Computed values

Crystal  Symmetry  Case  Theory  Remark  Result  observed
Ti4CuAg  P4/mmm  -  r²SCAN  -  V/N 16.1 A^3/atom  -
CrS2  Pa-3  -  LDA  -  net magnetization 0.69 Bohr magnetons per atom  -
AlPO4  P2_1  +2.4% biaxial strain in the (001) plane  LDA  -  V/N 14.9 A^3/atom  unstrained AlPO4 (P3221): volume 12.88 Å³/atom (298 K, diffraction)
AlPS4  I-4  -  rev-vdW-DF2  -  conduction-band effective mass 0.74 mₑ  -
Sr2Ca2Mg2AsP3  Cm  +1.5% shear strain between [001] and [010]  r²SCAN  -  computed band-gap energy 1.42 eV  -
TlMgGaCl6  P312  -  HSE  -  heat of formation -1.45 eV/atom  -
rocksaline MgMoN2  -  at 12 GPa  HSE  -  computed direct band gap 2.409 eV  -
Cs2HfCl4Br2  I4/mmm  -  GGA-PBEsol  -  polycrystalline shear modulus in the Voigt-Reuss-Hill approximation 6.01 GPa; VRH Young's modulus 15.23 GPa; Poisson's ratio (Voigt–Reuss–Hill average) 0.266; longitudinal acoustic velocity (polycrystalline average) 2.105 km/s; S-wave velocity of the polycrystalline material 1.188 km/s  -
MgPd2Zn  Cmmm  -  GGA-PBEsol  without LO-TO splitting  highest-frequency Γ mode without LO–TO splitting 297 cm-1  -
YSc2Ga2N5  I4/mmm  on the lattice of YSc2In2N5  HSE  doubtful  computed band-gap energy 0.60 eV  -
Sc3RhAl3Si2  P-62m  -  optB88-vdW  -  near-Fermi-level density of states (DOS, window half-width ≈ 0.2 eV) 0.345 states/eV per atom  -
CsRbS  R-3m  -  GGA-PBEsol  doubtful  harmonic average of the effective mass of holes over crystal directions 2.427 mₑ  -
Nb3MoAl2C2  P3m1  -  PET-OMAD-S (machine-learned potential)  -  polycrystalline shear modulus in the Voigt-Reuss-Hill approximation 110.9 GPa; VRH Young's modulus 272.6 GPa; elastic constant C11 294.4 GPa; elastic constant C12 84.36 GPa; elastic constant C13 113.2 GPa; elastic constant C33 297.3 GPa  -
NbCo2Pt  Fm-3m  -  r²SCAN  -  V/N 13.9 A^3/atom  -
Ti5Co  Cmmm  -  r²SCAN  -  near-Fermi-level density of states (DOS, window half-width ≈ 0.2 eV) 1.183 states/eV per atom  -
In2GeTe4  C2/m  -  MACE-MPA-0 (machine-learned potential)  -  polycrystalline shear modulus in the Voigt-Reuss-Hill approximation 9.10 GPa; VRH Young's modulus 24.87 GPa; Poisson's ratio (Voigt–Reuss–Hill average) 0.367; longitudinal acoustic velocity (polycrystalline average) 2.630 km/s; S-wave velocity of the polycrystalline material 1.207 km/s; Debye temperature from elastic constants 129.1 K  -